First-principles data

Within HSE06, WPd3 (space group I4/mmm) (+1% uniaxial strain along [110]) (remark: without LO-TO splitting) is found to have a top zone-centre optical mode of 236 cm-1.
ordered In0.5Ga2.5BSb4 (space group R3m) (-2% uniaxial strain along [11-20]) was studied in PBEsol (remark: without LO-TO splitting), where its top zone-centre optical mode equals 539 cm-1.
Pd3Cu2 (space group R-3m) (at 8 GPa) was studied in r2SCAN (remark: without LO-TO splitting), where its top zone-centre optical mode equals 266 cm-1.
Within r2SCAN, CsYTeSe (space group R3m) (on the lattice of CsAcTeSe) (remark: without LO-TO splitting) is found to have a top zone-centre optical mode of 159 cm-1.
Within PBEsol, SrPdPt2O6 (space group Cmmm) (remark: without LO-TO splitting) is found to have a top zone-centre optical mode of 659 cm-1.
Zr4CN3 (space group R-3m) (+4.5% shear strain between [0001] and [1-100]) was studied in PBEsol (remark: without LO-TO splitting), where its top zone-centre optical mode equals 623 cm-1.
ordered Mg0.5Hg0.5GeAs2 (space group I-4) (-2.4% uniaxial strain along [001]) was studied in r2SCAN (remark: without LO-TO splitting), where its top zone-centre optical mode equals 298 cm-1.
Within GFN1-xTB (tight binding), NiSi2 (space group Fm-3m) (+2.4% biaxial strain in the (111) plane) (remark: without LO-TO splitting) is found to have a top zone-centre optical mode of 203 cm-1.
Within MACE-MPA-0 (machine-learned potential), ScO2 (space group P-1) (+2% uniaxial strain along [001]) (remark: without LO-TO splitting) is found to have a top zone-centre optical mode of 1004 cm-1.
LaAu2Zn2 (space group I4/mmm) (+1.5% uniaxial strain along [001], other dimensions held) was studied in MACE-MPA-0 (machine-learned potential) (remark: without LO-TO splitting), where its top zone-centre optical mode equals 135 cm-1.
Mn2RhB2 (space group Cmmm) (+3% shear strain between [010] and [001]) was studied in PBEsol (remark: without LO-TO splitting), where its top zone-centre optical mode equals 783 cm-1.
WInO4 (space group P2_1/c) (-2.4% uniaxial strain along [100]) was studied in PBEsol (remark: without LO-TO splitting), where its top zone-centre optical mode equals 767 cm-1.
CoSnSi (space group F-43m) was studied in PBEsol (remark: without LO-TO splitting), where its top zone-centre optical mode equals 240 cm-1.
Within PBEsol, SrAuH3 (space group R3m) (remark: without LO-TO splitting) is found to have a top zone-centre optical mode of 1669 cm-1.
ordered Mg0.4Cd0.6S0.6Se0.4 (space group R3m) was studied in HSE06 (remark: without LO-TO splitting), where its top zone-centre optical mode equals 363 cm-1.
Sr2AlNbO6 (space group Fm-3m) (+1.6% uniaxial strain along [110]) was studied in r²SCAN+D3(BJ)-ATM (remark: without LO-TO splitting), where its top zone-centre optical mode equals 847 cm-1.
cinnabar CdTe (+2.4% biaxial strain in the (10-10) plane) was studied in r2SCAN (remark: without LO-TO splitting), where its top zone-centre optical mode equals 150 cm-1. Measurements on unstrained CdTe (F-43m) find a highest zone-centre phonon of 141 cm⁻¹ (Raman scattering).
Within GAM, ZnPbSn2P3Sb (space group P1) (+0.5% biaxial strain in the (100) plane) (remark: without LO-TO splitting) is found to have a top zone-centre optical mode of 312 cm-1.
Within PBEsol, Cs2ThAu2Te4 (space group C2/m) (remark: without LO-TO splitting) is found to have a top zone-centre optical mode of 156 cm-1.
Within r2SCAN, Cu10CoNi (space group I4/mmm) (on the lattice of Ir10CoNi) (remark: without LO-TO splitting) is found to have a top zone-centre optical mode of 173 cm-1.
orthorhombic perovskite LaGaO3 was studied in PBEsol (remark: without LO-TO splitting), where its top zone-centre optical mode equals 682 cm-1.
ordered InP0.25As0.5Sb0.25 (space group P-42m) was studied in PET-OMAD-S (machine-learned potential) (remark: without LO-TO splitting), where its top zone-centre optical mode equals 286 cm-1.
RbKSe (space group P4_2/mmc) was studied in PET-OMAD-S+D3(BJ) (machine-learned potential) (remark: without LO-TO splitting), where its top zone-centre optical mode equals 130 cm-1.
Within PET-OMat-S (machine-learned potential), AgCuS (space group P6_3/mmc) (on the lattice of NaCuS) (remark: without LO-TO splitting) is found to have a top zone-centre optical mode of 236 cm-1.